crystal & space group & case & method & result & observed \\
\hline
CaFeTeO6 & P312, No. 149 & - & r2SCAN+U & density 4.65 g/cm³; energy above competing phases 33 meV/atom & - \\
Hf3SnN2 & P6_3/mmc, No. 194 & (10-14) facet & r2SCAN & surface energy 1.55 J/m² & - \\
ZrTc & Pm-3m, No. 221 & - & RPA on RPBE's orbitals, for r2SCAN's lowest face & surface energy by the RPA 2.57 J/m² & - \\
ScIr3Ga2 & Cmmm, No. 65 & (151) facet & r2SCAN & surface energy 1.83 J/m² & - \\
MgZnTiO4 & P4_122, No. 91 & - & HSE06 & calculated least direct gap 4.51 eV & - \\
V2O3 (divanadium trioxide) & C2/c, No. 15 & - & r2SCAN+U & volume 10.1 Å³ per atom & volume 10.01 Å³/atom (diffraction) \\
CmTi2O6 & C2/m & - & HSE06 & calculated band gap 1.48 eV & - \\
KSc3Zr2S6 & R-3m, No. 166 & - & r2SCAN & calculated band gap 0.00 eV & - \\